- Ca4AuSnN2 (Amm2), (110) surface, 7.1 Å film: HSE06 E_vac − EF 3.38 eV
- IrGeSe (No. 2), neutral Se vacancy, 36-atom cell, from the pure elements: HSE06 (remark: doubtful: it includes the strain energy of another functional's geometry) ΔEf 3.88 eV
- HfS2(001) surface (No. 227), 7.7 Å film: HSE06 conduction band minimum below the vacuum level 4.72 eV
- Ti5ZrC6 (No. 123), neutral Zr vacancy, 48-atom cell: HSE06 density of states within about 0.4 eV of the Fermi energy 0.147 states/eV per atom
- RhSrO6At (No. 149): r2SCAN formation energy -1.33 eV/atom
- CoAsTe(001) surface (No. 198), 5.9 Å film: HSE06 E_surf 0.83 J m⁻²
- MnPd2Te4 (No. 141): r2SCAN density of states within about 0.4 eV of the Fermi energy 0.641 states/eV per atom, degree of spin polarisation around EF -17.51 %, maximum site-projected spin moment 4.165 Bohr magnetons
- cubic Mg2Si: HSE06@PBE computed largest Eg near the Fermi energy 0.609 eV, computed energy separation between the highest filled and lowest empty states 0.609 eV; vs experiment: band gap = 0.77 eV (antifluorite, 0 K, indirect)
- ZnGaInO4 (No. 160), Hf substituting for Zn, 1 in 4: HSE06 computed largest Eg near the Fermi energy 2.521 eV, computed energy separation between the highest filled and lowest empty states 0.000 eV; vs experiment: undoped ZnGaInO4 (R-3m): band gap = 3.27 eV (powder, optical gap)
- BiSb2GaTe6 (No. 8), neutral Te vacancy (site 5 of 6), 30-atom cell, from the pure elements: HSE06 (remark: doubtful: it includes the strain energy of another functional's geometry) ΔEf 0.89 eV
- Zn4SSeTe2 (No. 160): r2SCAN lattice constant a 4.127 Å, length of lattice vector c 40.33 Å
- LaTaN2O (Pmc21), neutral O interstitial, 40-atom cell, from the pure elements: LDA (remark: doubtful: it includes the strain energy of another functional's geometry) ΔEf -1.21 eV
- VPd2Au (R3m), (11-20) surface, 5.5 Å film: PBEsol density of states within about 0.2 eV of the Fermi energy 0.849 states/eV per atom, degree of spin polarisation around EF -2.87 %, maximum site-projected spin moment 0.542 Bohr magnetons
- Ca2Ag (I4/mmm), (100) surface, 3.7 Å film: HSE06 computed bandgap energy 0.00 eV
- VWS3Te (No. 156): rMS-RPBEl density of states within about 0.4 eV of the Fermi energy 0.240 states/eV per atom, degree of spin polarisation around EF -38.65 %, maximum site-projected spin moment 0.948 Bohr magnetons
- Sn2AuNi(100) surface (No. 59), 7.7 Å film: HSE06 (remark: doubtful: it includes the strain energy of another functional's geometry) E_surf 0.71 J m⁻²
- WTaS2Se2 (No. 8), two-dimensional structure, 1 layer: TM (remark: doubtful) E_vac − EF 5.74 eV
- WTaSe3Te (No. 44), neutral Se antisite on the Te site, 24-atom cell: r2SCAN+rVV10 mean outward NN displacement Δr around the defect -0.044 Å, maximum change in position of a host atom 0.050 Å
- Y3PS2 (P-3m1), (11-20) surface, 7.8 Å film: BEEF-vdW (remark: doubtful: it includes the strain energy of another functional's geometry) E_surf 1.27 J m⁻²
- AlRuMnTi (No. 216): PET-OMat-S (machine-learned potential) V/N 13.7 Å³ per atom
- RhLaAsF (No. 129): HSE06 (remark: doubtful: it includes the strain energy of another functional's geometry) formation energy -2.27 eV/atom
- GaCu2Pt5(100) surface (No. 55), 8.1 Å film: BEEF-vdW computed bandgap energy 0.00 eV
- epsilon-TaN (No. 189), H substituting for N, 1 in 18: PBEsol ΔE_sub 3.67 eV
- Cu2USi2(100) surface (No. 139), 3.9 Å film: PBEsol net magnetic moment μ 0.56 Bohr magnetons per atom
- Ga2InP2Sb (No. 8), neutral P antisite on the In site, 36-atom cell, from the pure elements: PBEsol (remark: doubtful) ΔEf 2.02 eV
- Cu7Ge (No. 225), Sn substituting for Ge, 1 in 4: HSE06 (remark: doubtful) density of states within about 0.4 eV of the Fermi energy 0.228 states/eV per atom
- AuPd3Sb8(0001) surface (No. 148), 11.3 Å film: PBEsol E_surf 0.99 J m⁻²
- La2BaO2(101) surface (No. 139), 4.1 Å film: r2SCAN mean nearest-neighbour (NN) spacing 2.647 Å, distance between the top and bottom atomic planes of the slab 1.908 Å, shortest nearest-neighbor distance 2.262 Å
- AlGa4N2As3 (No. 8): SevenNet-l3i5 (machine-learned potential) V/N 18.5 Å³ per atom
- SnGaPdSc3 (No. 139): rev-vdW-DF2 (remark: doubtful: it includes the strain energy of another functional's geometry) enthalpy of mixing ΔH_mix from the P4/mmm end members Sc3PdGa2 and Sc3PdSn2 21.42 meV per atom
- HfGeO4 (No. 15), Ag substituting for Hf, 1 in 4: r2SCAN lattice constant a 6.852 Å, unit cell dimension b 10.64 Å, length of lattice vector c 4.828 Å, mean dopant–neighbour distance over the 8 closest atoms 2.300 Å, ΔV/V (per-atom volumes) 1.944 %
- Al5Ta4 (No. 139), neutral H interstitial, 27-atom cell, Ta-rich: r2SCAN ΔEf 0.24 eV